In the lab, CuTe (Pmmn) shows a volume of 22.45 Å³/atom (diffraction). When vulcanite CuTe is calculated with r2SCAN+D4, the volume is 22.8 Å³/atom. We ran r2SCAN+rVV10 on PbTaSe2 (#187) and found that its magnetic moment is 0.00 μB/atom.